Simulation summary

Sn2S3Se (P3m1), -1% biaxial strain in the (0001) plane; PET-MAD-S 1.6+D3(BJ) (machine-learned potential); strain energy: 2.346 meV atom⁻¹; mean in-plane stress σ_∥ (positive = tensile): -1.606 GPa
hcp Cu (P63/mmc); PBEsol (remark: without LO-TO splitting); highest-frequency Γ mode without LO–TO splitting: 261 cm⁻¹
Fe₂CoNi (Pmmm), uniaxially strained by +1% along [010], zero transverse strain; LDA (remark: doubtful); strain energy: 1.198 meV atom⁻¹; applied uniaxial stress (σ > 0 for tension): 3.662 GPa
CoNiGeSi (Pm), +2% uniaxial strain along [001]; WC; density of states within about 0.2 eV of the Fermi energy: 0.370 states/eV per atom
CsPbCl₂Br perovskite (P4/mmm), -2.4% equibiaxial strain in (100); PBE; lattice constant c: 5.888 Å; mass density: 4.278 g/cc; mean NN distance: 3.091 Å; minimum distance from Cs to its nearest neighbors: 4.024 Å; maximum first-shell bond length around cesium: 4.126 Å; perpendicular strain ε_⊥ along the (100) normal: 0.824 %
Ta₄VN₅ (P-6m2), -0.8% equibiaxial strain in (0001); WC; density of states within about 0.2 eV of the Fermi energy: 0.064 states/eV per atom
Ti2Nb2VN5 (R3m), +1.5% biaxial strain in the (0001) plane; MACE-MPA-0 (machine-learned potential); strain energy: 4.279 meV atom⁻¹; mean in-plane stress σ_∥ (positive = tensile): 4.488 GPa
ordered HgS₀.₂Se₀.₈ (R3m), -2% [0001] uniaxial strain; r2SCAN; V/N: 28.8 Å^3/atom
AlBN₂ (Imm2), +1.6% [010] uniaxial strain; r2SCAN+D3(BJ); maximum first-shell bond length around nitrogen: 1.852 Å
NbSe₂, atomically thin sheet, +0.75% equibiaxial in-plane strain; GFN1-xTB (tight binding); density of states within about 0.2 eV of the Fermi energy: 1.593 states/eV per atom; strain energy: 0.635 meV atom⁻¹; average in-plane stress (tensile positive): 0.409 N/m
NiPS₃ (C2/m), -1% equibiaxial strain in (001); r2SCAN+rVV10; maximum first-shell bond length around phosphorus: 2.164 Å; perpendicular strain ε_⊥ along the (001) normal: 0.375 %
Ti₃C₂Si MAX phase; PET-OMAD-S (machine-learned potential); formation enthalpy: -0.93 eV/atom
TaNbO₅ (C2/m), 3 GPa; HSE06@PBE; calculated VBM–CBM gap: 3.74 eV
hcp Co (P63/mmc); PBEsol; mass density: 9.483 g/cc; mean NN distance: 2.435 Å; a-axis length: 2.452 Å; lattice constant c: 3.962 Å; Co-site bond length averaged over the 12 nearest neighbours: 2.444 Å [measured: density = 8.7 g/cm³ (α, hcp), a = 2.502, c = 4.059 Å (α, hcp)]
YHf2Nb (Pmm2); PBE; mass density: 9.673 g/cc; mean NN distance: 3.072 Å; a-axis length: 3.181 Å; lattice parameter b: 5.077 Å; lattice constant c: 5.727 Å; Y-site bond length averaged over the 12 nearest neighbours: 3.226 Å
ZrSi3C4 (R3m); GFN1-xTB (tight binding); V/N: 12.6 Å^3/atom
Hf3Zr3CN5 (Cm), +1% uniaxial strain along [100]; PET-MAD-S 1.6 (machine-learned potential); strain energy: 1.457 meV atom⁻¹; applied uniaxial stress (σ > 0 for tension): 3.952 GPa
ordered Sn₀.₅Si₀.₅O₂ (I-4), +1% biaxial (110) strain at constant perpendicular cell length; PBEsol; mean NN distance: 1.686 Å; minimum distance from O to its nearest neighbors: 1.635 Å; maximum first-shell bond length around oxygen: 1.636 Å
rutile-type ZrO₂; PBE; V/N: 13.1 Å^3/atom [measured: ZrO2 (P21/c): volume = 11.72 Å³/atom (diffraction)]
Li₄Mn₅Fe₃O₁₆ (Cm); PBE+U; a-axis length: 10.27 Å; lattice parameter b: 5.838 Å; lattice constant c: 9.518 Å; β (conventional cell): 92.30 deg
PbTiO3 (R3m); PBEsol; m_e*: 1.31 m_0
BaAl2TiO6 (R32); r2SCAN+D3(BJ)-ATM; calculated VBM–CBM gap: 1.88 eV
H₂Mg₂SiO₅ (Imm2), +1% equibiaxial strain in (001); r2SCAN (remark: doubtful); hole effective mass m_h* harmonically averaged over directions: 6.460 m_0
ordered SnS₀.₇₅Se₁.₂₅ (Cm), -1% equibiaxial strain in (100); HSEsol; calculated VBM–CBM gap: 1.19 eV
SiO₂ (P6₃22), +1.2% equibiaxial strain in (0001); non-SCC DFTB (tight binding); strain energy: 0.812 meV atom⁻¹; mean in-plane stress σ_∥ (positive = tensile): 0.736 GPa
CsLuS₂ (R-3m); PBE; m_e*: 0.46 m_0
ferroelectric orthorhombic HfO₂, +1.5% equibiaxial strain in (001); rev-vdW-DF2; hole effective mass m_h* harmonically averaged over directions: 1.869 m_0
AlGa₂N₂As (I-4m2); MACE-MPA-0 (machine-learned potential) (remark: doubtful: it relaxed to a cell whose proportions differ from the given one's by over 8%); V/N: 14.3 Å^3/atom
ordered AgCl₀.₅I₀.₅ (R-3m); GFN1-xTB (tight binding) (remark: without LO-TO splitting); highest-frequency Γ mode without LO–TO splitting: 163 cm⁻¹
Y₃Sc₂In₃N₈ (Pm), -1.5% [010] uniaxial strain; PBE; calculated E_g (direct): 1.402 eV
NbMoCo6 (P-6m2), -2.25% uniaxial strain along [0001]; PET-OMat-S (machine-learned potential); strain energy: 7.026 meV atom⁻¹; applied uniaxial stress (σ > 0 for tension): -8.645 GPa
ordered TaMoS₂.₅Se₁.₅ (Pm); PBE+D3(BJ) (remark: doubtful); density of states within about 0.4 eV of the Fermi energy: 0.459 states/eV per atom